LDA (VWN) run on Sr2YAuO6 (space group Fm-3m), on the lattice of Ba2YAuO6 finished: calculated smallest direct gap = 1.743 eV
LAK run on Cd₂Zn₄S₃Te₃ (space group No. 156) finished: hole mass (harmonic mean over directions) = 0.359 m_e
MACE-MPA-0 (machine-learned potential) run on Sr2Al2O5 (space group C2/m) finished: formation energy = -3.02 eV per atom
r2SCAN run on ordered Sr₀.₇₅Ca₀.₂₅AuSb (space group No. 42) finished: volume = 28.1 Å³ per atom
r2SCAN run on NiPtCu₂ (space group No. 12) finished: lattice constant a = 4.560 Å, lattice constant b = 2.633 Å, lattice constant c = 8.439 Å, density = 12.69 g/cm³, mean distance to the nearest neighbour = 2.513 Å, mean distance from Ni to its 12 nearest neighbours = 2.553 Å
r2SCAN run on ordered CaAuP₀.₅Sb₀.₅ (space group No. 156) finished: formation energy = -0.91 eV per atom
BEEF-vdW run on Hg5S4Se (space group I4/mmm) finished: volume = 23.1 Å³ per atom
PET-OMat-S (machine-learned potential) run on CuZnBi (space group No. 216), on the lattice of CuSnBi (remark: without LO-TO splitting) finished: highest zone-center phonon = 85 cm⁻¹
PBEsol run on NaTlFe₂Se₄ (space group No. 5), on the lattice of NaTlFe2S4 (remark: without LO-TO splitting) finished: highest zone-center phonon = 371 cm⁻¹
PBEsol run on MgLuYAl (space group No. 216) finished: density of states within about 0.2 eV of the Fermi level = 0.553 states/eV per atom, mean Fermi velocity = 3.959 10⁵ m/s, shear modulus (Hill average) = 38.16 GPa, Young's modulus (Hill average) = 94.56 GPa, elastic constant C11 = 82.67 GPa, elastic constant C12 = 49.16 GPa
r2SCAN run on CaB₂SiO₆ (space group No. 148) finished: formation energy = -2.93 eV per atom
AM05 run on ordered Ba₃Al₀.₅Ga₀.₅O₅ (space group No. 121) finished: density of states within about 0.4 eV of the Fermi level = 0.907 states/eV per atom
PBEsol run on NbPtSi2 (space group P4/nmm) finished: volume = 15.0 Å³ per atom
HSE06 run on CrVO4-type GaPO₄ finished: calculated band gap = 5.32 eV; vs experiment: GaPO4 (P3121): band gap 7.1 eV
PBEsol run on MgTlO₆I (space group No. 149), at 16 GPa finished: volume = 11.0 Å³ per atom
r2SCAN run on CdO (space group No. 223) finished: lattice constant a = 6.216 Å, density = 5.327 g/cm³, mean distance to the nearest neighbour = 2.198 Å; vs experiment: CdO (Fm-3m): density 8.15 g/cm³ (293 K, crystalline)
PBEsol0 run on LiBO₂ (space group No. 15) finished: calculated band gap = 8.38 eV; vs experiment: LiBO2 (P21/c): optical gap 7.56 eV (vacuum-UV transmission cutoff)
r2SCAN run on Zr2AuAg (space group I4/mmm) finished: formation energy = -0.27 eV per atom
r2SCAN run on Fe2Ni3Pd (space group P4/mmm) finished: transverse speed of sound in a polycrystal = 2.811 km/s, elastic Debye temperature = 412.8 K
LDA run on ZrSSe (space group No. 186) finished: volume = 22.6 Å³ per atom
r2SCAN run on ZnCrF₆ (space group No. 148) finished: volume = 11.9 Å³ per atom
r2SCAN+rVV10 run on Cu2Sb-type MnAlGe, -1% uniaxial strain along [001] finished: density of states within about 0.2 eV of the Fermi level = 0.320 states/eV per atom, spin polarisation near the Fermi level = 45.34 %, largest spin moment on one atom = 2.559 μB, energy relative to the unstrained cell = 1.098 meV/atom, uniaxial stress, positive in tension = -2.463 GPa; vs experiment: unstrained MnAlGe (P4/nmm): ordered moment 1.4 μB (powder, for Mn, neutron diffraction)
HSE06 run on PdGa5 (space group P-62m) finished: calculated band gap = 0.00 eV; vs experiment: PdGa5 (I4/mcm): band gap 0 eV (a metal, no gap)
PBEsol run on Sc₄In₃N₇ (space group No. 71) finished: lowest optical phonon at the zone centre (negative if imaginary) = 85.55 cm⁻¹, mean electronic relative permittivity = 9.367, mean lattice thermal conductivity at 300 K = 10.49 W/(m K), mean lattice thermal conductivity at 300 K with a single isotope of each element = 10.49 W/(m K), long-wavelength refractive index (mean over directions) = 3.061
PBEsol run on MoW2Co (space group Ama2) finished: formation energy = 0.10 eV per atom
PBEsol run on ordered Cs₂AgTa₀.₅Nb₀.₅Se₄ (space group No. 22) finished: bulk modulus = 16 GPa
MACE-MPA-0 (machine-learned potential) run on B₃As₂Sb (space group No. 44), +1.5% uniaxial strain along [010] finished: volume = 15.3 Å³ per atom
r2SCAN run on Sc₂O₃ (space group No. 148) (remark: without LO-TO splitting) finished: highest zone-center phonon = 656 cm⁻¹; vs experiment: Sc2O3 (Ia-3): highest zone-centre phonon 669 cm⁻¹ (powder, Raman)
r2SCAN run on La3YSe6 (space group P3m1) finished: lowest optical phonon at the zone centre (negative if imaginary) = 44.16 cm⁻¹
HSE12 run on ZrVSe₃Te (space group No. 156) finished: largest spin moment on one atom = 1.859 μB
r2SCAN run on Cd3N2 (space group P-3m1), on the lattice of Ca3N2 finished: mean distance to the nearest neighbour = 2.413 Å, mean distance from the Cd site to its first shell of neighbours = 2.528 Å
SCAN+rVV10 run on ordered Hf₀.₅Ti₀.₅S₂ (space group No. 164), +1.2% biaxial strain in the (0001) plane finished: calculated band gap = 0.62 eV